Ni [Fm-3m] by DFT-PBEsol => elastic modulus C12 187.4 GPa, elastic modulus C44 151.6 GPa, maximum site-projected spin moment 0.662 Bohr magnetons; vs experimental value: C12 = 147.3 GPa (single crystal, 293 K, adiabatic), C44 = 122 GPa (fcc, single crystal), ordered moment = 0.6 μB (for Ni, reduced to saturation at 0 K)
hcp cobalt by DFT-PBEsol => elastic modulus C12 189.4 GPa, elastic modulus C13 130.9 GPa, elastic modulus C33 465.3 GPa, elastic modulus C44 110.7 GPa, maximum site-projected spin moment 1.572 Bohr magnetons; vs experimental value: C12 = 165 GPa (single crystal, 300 K), C13 = 103 GPa (hexagonal, single crystal, 298 K, adiabatic), C33 = 358.1 GPa (single crystal, 300 K), C44 = 78.3 GPa (hcp, single crystal), ordered moment = 1.72 μB (for Co, 0 K, neutron diffraction)